First-principles data

formula, space group, system, method, remark, result, experiment
TiAl, P-6m2, -1.6% biaxial strain in the (11-20) plane, DFT (PBE), -, lattice constant a 2.864 Å; lattice constant c 4.571 Å; density 3.753 g/cm³; mean distance to the nearest neighbour 2.821 Å; shortest distance from Ti to its first shell of neighbours 2.821 Å; longest distance from Ti to its first shell of neighbours 2.952 Å, unstrained TiAl (P4/mmm): density = 3.9 g/cm³
monoclinic Cd6S3Se2Te, Cm, uniaxial strain ∥ [010]: -0.8%, DFT (PBEsol), -, lattice constant a 22.24 Å; lattice constant b 4.231 Å; lattice constant c 6.961 Å; density 5.354 g/cm³; mean distance to the nearest neighbour 2.574 Å; shortest distance from Te to its first shell of neighbours 2.754 Å, -
cubic Pd3Cr2C, P4332, -, DFT (PBE), -, lattice constant a 6.817 Å, -
tetragonal ordered Hf0.5Zr0.5O2, P-4m2, uniaxial strain ∥ [001]: +2.4%, DFT (PBEsol), -, lattice constant a 3.560 Å; lattice constant c 5.278 Å; density 8.283 g/cm³; mean distance to the nearest neighbour 2.057 Å; shortest distance from O to its first shell of neighbours 2.052 Å; longest distance from O to its first shell of neighbours 2.063 Å, -
double perovskite CoFeSr2O6, Fm-3m, -, DFT (PBEsol), -, lattice constant a 7.550 Å; density 5.957 g/cm³; mean distance to the nearest neighbour 2.039 Å, -
GeSiO4, Pmn21, -, DFT (PBEsol), -, lattice constant a 2.782 Å; lattice constant b 8.656 Å; lattice constant c 4.304 Å; density 5.277 g/cm³; mean distance to the nearest neighbour 1.814 Å; shortest distance from Ge to its first shell of neighbours 1.846 Å, -
orthorhombic HfTi2CrN4, Pmmm, +1% isotropic strain within the (001) plane, DFT (PBEsol), -, lattice constant a 3.056 Å; lattice constant b 4.338 Å; lattice constant c 5.919 Å; density 8.090 g/cm³; mean distance to the nearest neighbour 2.095 Å; shortest distance from Ti to its first shell of neighbours 2.069 Å, -
orthorhombic TiSiO4, Cmmm, +0.8% isotropic strain within the (010) plane, DFT (PBE), -, lattice constant a 6.346 Å; lattice constant b 6.351 Å; lattice constant c 2.828 Å; density 4.078 g/cm³; mean distance to the nearest neighbour 1.852 Å; shortest distance from O to its first shell of neighbours 1.827 Å, -
phenacite-type Ge3N4, -, -, DFT (PBEsol), -, lattice constant a 8.094 Å; lattice constant c 3.098 Å; density 5.176 g/cm³; mean distance to the nearest neighbour 1.846 Å; shortest distance from N to its first shell of neighbours 1.843 Å; longest distance from N to its first shell of neighbours 1.859 Å, "a = 8.028, c = 3.077 Å (β); Ge3N4 (rhombohedral, R-3): density = 5.25 g/cm³ (pycnometry)"
cubic InFe6O8, Fm-3m, -, PBE+U, -, lattice constant a 9.571 Å, -
tetragonal SnHfSr2O6, P4/mmm, -, DFT (PBE), -, lattice constant a 4.140 Å; lattice constant c 8.217 Å; density 6.703 g/cm³; mean distance to the nearest neighbour 2.224 Å; shortest distance from Sn to its first shell of neighbours 2.035 Å; longest distance from Sn to its first shell of neighbours 2.070 Å, -
CdI2-type MgBr2, -, +0.5% isotropic strain within the (0001) plane, PBE+D3(BJ), -, lattice constant a 3.833 Å; lattice constant c 6.246 Å; density 3.847 g/cm³; mean distance to the nearest neighbour 2.675 Å; shortest distance from Br to its first shell of neighbours 2.675 Å; longest distance from Br to its first shell of neighbours 2.675 Å, "unstrained MgBr2 (CdI2 type, P-3m1): a = 3.81, c = 6.26 Å; unstrained MgBr2 (P-3m1): density = 3720 kg/m³ (298 K)"
α-GeS, -, -2.4% isotropic strain within the (100) plane, rev-vdW-DF2, -, lattice constant a 10.65 Å; lattice constant b 3.596 Å; lattice constant c 4.175 Å; density 4.348 g/cm³; mean distance to the nearest neighbour 2.443 Å; shortest distance from Ge to its first shell of neighbours 2.443 Å, "GeS (orthorhombic layered, Pnma): a = 10.494, b = 3.642, c = 4.305 Å (single crystal, 300 K, single-crystal XRD, on the paper's own axes); unstrained GeS (orthorhombic, Pnma): density = 4.24 g/cm³"
monoclinic ordered Zr0.5Ti0.5O2, P21/m, -, r2SCAN meta-GGA, doubtful: the cell's symmetry or starting geometry may have kept it from a lower structure, lattice constant a 6.222 Å; lattice constant b 3.641 Å; lattice constant c 6.701 Å; density 4.900 g/cm³; mean distance to the nearest neighbour 1.910 Å; β of the conventional cell 114.9 °, "Zr0.5Ti0.5O2 (orthorhombic, Pbcn): density = 5.15 g/cm³ (theoretical density from unit cell)"
hexagonal ordered Ta0.5Nb0.5Co2, P-6m2, without spin polarization, DFT (PBE), -, lattice constant a 4.752 Å; lattice constant c 7.752 Å; density 11.16 g/cm³; mean distance to the nearest neighbour 2.500 Å, -
InGaPSb, R3m, -, DFT (PBEsol), -, lattice constant a 4.239 Å; lattice constant c 20.74 Å; density 5.205 g/cm³; mean distance to the nearest neighbour 2.476 Å, -
tetragonal Al2Au2Pr, P4/nmm, +0.75% isotropic strain within the (110) plane, DFT (PBEsol), -, lattice constant a 4.364 Å; lattice constant c 10.46 Å; density 9.822 g/cm³; mean distance to the nearest neighbour 2.686 Å; shortest distance from Au to its first shell of neighbours 2.489 Å; longest distance from Au to its first shell of neighbours 2.576 Å, -
trigonal HfSn2S6, P-3m1, -, r2SCAN+D3(BJ), -, lattice constant a 3.645 Å; lattice constant c 17.75 Å; density 4.944 g/cm³; mean distance to the nearest neighbour 2.557 Å; shortest distance from Hf to its first shell of neighbours 2.540 Å; longest distance from Hf to its first shell of neighbours 2.540 Å, -
tetragonal ordered AlAs0.5Sb0.5, P-4m2, -, DFT (PBEsol), -, lattice constant a 4.185 Å; lattice constant c 5.919 Å; density 4.014 g/cm³; mean distance to the nearest neighbour 2.533 Å; shortest distance from Sb to its first shell of neighbours 2.628 Å; longest distance from Sb to its first shell of neighbours 2.628 Å, -
skutterudite IrSb3, -, uniaxial strain ∥ [111]: +0.8%, r2SCAN meta-GGA, -, lattice constant a 9.339 Å; density 9.092 g/cm³; mean distance to the nearest neighbour 2.636 Å; shortest distance from Ir to its first shell of neighbours 2.635 Å; longest distance from Ir to its first shell of neighbours 2.644 Å; mean transverse strain -0.213 %, "unstrained IrSb3 (skutterudite, Im-3): a = 9.253 Å (298 K), density = 9.35 g/cm³"
Ba2YTaF12, C222, -, DFT (PBEsol), -, lattice constant a 7.710 Å; lattice constant b 11.39 Å; lattice constant c 5.583 Å; density 5.234 g/cm³; mean distance to the nearest neighbour 2.135 Å; shortest distance from Ba to its first shell of neighbours 2.611 Å, -
trigonal SnCuAg2, P3m1, -, DFT (PBEsol), -, lattice constant a 3.037 Å; lattice constant c 8.762 Å; density 9.442 g/cm³; mean distance to the nearest neighbour 2.719 Å, -
clinoenstatite (MgSiO3), -, -, DFT (PBE), -, lattice constant a 9.471 Å; lattice constant b 8.946 Å; lattice constant c 5.238 Å; density 3.083 g/cm³; mean distance to the nearest neighbour 1.709 Å; β of the conventional cell 102.9 °, "a = 9.604, b = 8.81, c = 5.175 Å (293 K, powder X-ray diffraction, on the paper's own axes), density = 3.2 g/cm³ (clinoenstatite)"
AlTa3C2 MAX phase, -, uniaxial strain ∥ [1-100]: -2%, DFT (PBE), -, lattice constant a 3.058 Å; lattice constant c 19.38 Å; density 12.42 g/cm³; mean distance to the nearest neighbour 2.295 Å; shortest distance from C to its first shell of neighbours 2.176 Å; longest distance from C to its first shell of neighbours 2.220 Å, "unstrained AlTa3C2 (MAX phase, P63/mmc): a = 3.09, c = 19.15 Å; unstrained AlTa3C2 (P63/mmc): density = 12.2 g/cm³ (theoretical density from lattice parameters)"